| compound | symmetry | case | functional | mean atomic volume [Å³/atom] | measured |
|---|---|---|---|---|---|
| silver gold sulfide AgAuS | Ima2, orthorhombic | - | rev-vdW-DF2 | 23 | - |
| copper germanide Cu6Ge | R-3m, rhombohedral | at 4 GPa | SevenNet-0 (machine-learned potential) | 12 | - |
| intermetallic Ba2AgIn4Al3 | P-4m2, tetragonal | - | GGA-PBEsol | 26 | - |
| barium palladium sulfide BaPd2S4 | P21/m, monoclinic | - | MACE-MPA-0 (machine-learned potential) | 23 | - |
| intermetallic Y3Au2Al7 | R-3m, rhombohedral | - | GGA-PBEsol | 19 | - |
| indium silver cobalt antimonide In3Ag2Co2Sb3 | P3m1, trigonal | at 8 GPa | PET-OMAD-S (machine-learned potential) | 19 | - |
| iron bromide FeBr4 | I-42m, tetragonal | - | rVV10 | 30 | - |
| tantalum niobium vanadium nitride TaNbVN3 | P3m1, trigonal | +1.5% biaxial strain in the (0001) plane | r2SCAN-L | 10 | - |
| tin zirconium oxide SnZrO3 | Amm2, orthorhombic | +0.5% biaxial strain in the (010) plane | PET-OMat-S (machine-learned potential) | 15 | - |
| intermetallic AuCu | Pm-3m, cubic | -1.2% biaxial strain in the (001) plane | r2SCAN meta-GGA | 15 | unstrained AuCu (P4/mmm): volume = 14.39 Å³/atom (diffraction) |
| V2IrNi2Si4 | P3m1 | - | PET-OMat-S (machine-learned potential) | 14 | - |
| uranium cobalt sulfide U2CoS5 | C2/c, monoclinic | +4.5% biaxial strain in the (001) plane | GGA-PBEsol | 18 | - |
| intermetallic FeRu3Al12 | Amm2, orthorhombic | - | SevenNet-0 (machine-learned potential) | 17 | - |
| gallium aluminum arsenide Ga3Al2As5 | I-4m2, tetragonal | -1% biaxial strain in the (001) plane | PET-MAD-S 1.6 (machine-learned potential) | 23 | - |
| intermetallic TaMnPd6 | P4/mmm, tetragonal | at 10 GPa | GGA-PBEsol | 14 | - |
| intermetallic Pd6Ni2AuSn3 | C2/m, monoclinic | - | r2SCAN meta-GGA | 16 | - |